Simulation summary

When Ba11Sb3Te5F21 (space group P3m1, no. 156) is calculated with r²SCAN with spin-orbit coupling, the valley splitting of the valence edge in r2SCAN is 142 meV.
We ran DFT (r2SCAN) on edgarbaileyite (Hg6Si2O7) and found that its mean electron effective mass is 0.88 m_e.
When SrHf(BO3)2 (space group R-3) is calculated with DFT (r2SCAN), the bulk modulus is 112 GPa.
When LuAlF6 (space group P312, no. 149) is calculated with hybrid DFT (HSE06), the theoretical band gap is 9.97 eV.
When Hg2TaOF5 (space group P1, no. 1) is calculated with r²SCAN+rVV10, the theoretical least direct gap is 3.56 eV.
When CeNiPb (space group F-43m) (temperature: 300) is calculated with Boltzmann equation in PET-OMat (on a structure that the potential relaxed and DFT didn't), the mean lattice thermal conductivity at 300 K by the Boltzmann equation in a learned potential is 4.40 W/(m K), the lattice thermal conductivity in its best direction at 300 K by the Boltzmann equation in a learned potential is 4.40 W/(m K), the lattice thermal conductivity in its worst direction at 300 K by the Boltzmann equation in a learned potential is 4.40 W/(m K), the ratio of the best direction's lattice thermal conductivity to the worst's at 300 K by the Boltzmann equation in a learned potential is 1.00, the mean lattice thermal conductivity with one isotope of each element at 300 K by the Boltzmann equation in a learned potential is 4.40 W/(m K) and the mean width of the phonons, as a share of their frequency, at 300 K by the Boltzmann equation in a learned potential is 1.4 %.
We ran hybrid DFT (HSE06) on AlSn2TaO6 (space group R3m, no. 160) and found that its theoretical least direct gap is 3.35 eV, its theoretical band gap with spin-orbit coupling is 2.94 eV, its density is 7.37 g/cm³ and its energy above competing phases is 185 meV/atom.
We ran r²SCAN, of the electrons alone, at long wavelengths on RhAsTe (space group P213, no. 198) and found that its refractive index is 4.692 and its birefringence is 0.000.
When Tl2CdGeTe4 (space group I-42m, no. 121) is calculated with r²SCAN+rVV10, the hole mass in the heaviest direction is 1.92 mₑ, the holes' distance to the next band at their edge is 0.57 eV, the electrons' least distance to the next band, among the states near their edge is 0.86 eV, the holes' least distance to the next band, among the states near their edge is 0.51 eV and the complexity factor of the holes is 1.5.
When ThZr(CN2)N2 (space group R3m, no. 160) is calculated with DFT (r2SCAN), the density is 5.85 g/cm³ and the cohesive energy is 6.77 eV/atom.
We ran hybrid DFT (HSE06) on BaSn4Te5 (space group I4/m, no. 87) and found that its theoretical least direct gap is 1.05 eV.
We ran DFT (r2SCAN) on Be2VN3 (space group Cmc21) (temperature: 300, grain: 20) and found that its lattice thermal conductivity in its best direction at 300 K by the Boltzmann equation in r2SCAN is 58.51 W/(m K), its mean lattice thermal conductivity with one isotope of each element at 300 K by the Boltzmann equation in r2SCAN is 56.28 W/(m K), its share of the heat-carrying phonons' scattering that is by four-phonon collisions at 300 K by the Boltzmann equation in r2SCAN is 3 % and its free path beyond which half of the heat is carried at 300 K by the Boltzmann equation in r2SCAN is 123.1 nm.
We ran r²SCAN+rVV10 on BiTeO3F (space group P21, no. 4) and found that its density is 7.34 g/cm³, its energy above competing phases is 33 meV/atom and its cohesive energy is 3.96 eV/atom.
When RbK3Nb3SbO12 (space group R3m, no. 160) is calculated with hybrid DFT (HSE06), the theoretical band gap with spin-orbit coupling is 3.89 eV.
When BaZrN2 (space group P4/nmm, no. 129) is calculated with DFT (r2SCAN), the theoretical band gap is 1.46 eV. In experiments on it, the band gap is 1.97 eV (polycrystal, optical absorption edge).
When Cd2SeBr2 (space group R-3m, no. 166) is calculated with r²SCAN+rVV10 with independent particles and r²SCAN+rVV10's gap, where absorption reaches 1 per μm (remark: by direct transitions alone, 0.36 eV above the indirect gap), the photon energy at which absorption reaches 1 per μm is 2.05 eV.
When CuAu-type NaBi is calculated with linear response in PBEsol, the electron-phonon coupling λ is 0.88. As measured, NaBi (P4/mmm) has an electron–phonon coupling constant of 0.62 (tetragonal, by McMillan's formula, heat capacity with McMillan formula).
We ran DFT (r2SCAN) on Cs3Na2TaO5 (space group P-1, no. 2) and found that its lattice thermal conductivity in its best direction at 300 K by the Boltzmann equation in r2SCAN is 0.88 W/(m K), its free path beyond which half of the heat is carried at 300 K by the Boltzmann equation in r2SCAN is 3.4 nm, its mean lattice thermal conductivity with one isotope of each element at 300 K by the Boltzmann equation in r2SCAN is 0.73 W/(m K) and its share of the heat-carrying phonons' scattering that is by four-phonon collisions at 300 K by the Boltzmann equation in r2SCAN is 14 %.
When K2P3 (space group Fmmm) is calculated with r²SCAN+rVV10, the density is 2.03 g/cm³, the energy above competing phases is -34 meV/atom and the cohesive energy is 3.06 eV/atom.
When K2CuSbCl6 (space group Fm-3m) is calculated with r²SCAN+rVV10, averaged at 300 K, the mean hole mass is 0.42 mₑ.
We ran hybrid DFT (HSE06) on ZrTaN3 (space group C2/m, no. 12) and found that its theoretical band gap is 1.19 eV.
When LiPd2Be (space group Fm-3m, no. 225) is calculated with DFT (r2SCAN), the resistivity at 300 K of a square wire 8 nm wide in r2SCAN is 25.4 μΩ cm.
When Cs3Ca2Br7 (space group I4/mmm, no. 139) is calculated with hybrid DFT (HSE06), the theoretical band gap is 5.63 eV.
We ran DFT (r2SCAN) on AgP8I (space group Pm, no. 6) and found that its volume is 28.6 Å³/atom.